Simulation summary

compound & space group & system & theory & remark & theoretical direct gap E_g,dir [eV] & experiment \\
\hline
ilmenite-type NaNbO₃ & - & +2% biaxial strain in (0001), no Poisson relaxation & DFT-PBEsol & - & 4.021 & unstrained NaNbO3 (Pbcm): smallest direct gap = 4.45 eV (295 K, spectroscopic ellipsometry) \\
CdMg₂STe₂ & C222 & - & DFT-r2SCAN & - & 1.248 & - \\
SnHfO3 & P21/m & on the lattice of PbHfO3 & MS2 & - & 2.280 & - \\
KScPo₂ & P6₃/mmc & - & MS2 & - & 1.371 & - \\
CsRb₂InI₆ & R3 & fixed CsRb₂YI₆ cell & DD-RSH-CAM & - & 4.354 & - \\
Mg₂Cd₄TeSSe₄ & C2/m & biaxial ε_∥ = -1.5%, (001) plane & LC-ωPBE & doubtful & 4.839 & - \\
RbKZnSn & P2₁/m & biaxial ε_∥ = +1.2%, (001) plane & DD-r2SCANH & - & 1.187 & - \\
CaAu2GeS4 & I222 & on the lattice of CaAg2GeS4 & DFT-r2SCAN & doubtful: the gap is so narrow that the bands may be crossed or inverted & 0.443 & - \\
CsAlS₂ & C2/c & +1.6% [010] uniaxial strain & DFT-HSE06 & - & 4.405 & - \\
Y₂TiMoO₈ & I4̄ & - & DD-RSH-CAM & - & 5.154 & - \\
Rb₂AcYTe₄ & P2/m & - & DFT-HSE06 & - & 2.296 & - \\
GaAlAs₂ & Pmm2 & - & DFT-HSE06 & - & 2.018 & - \\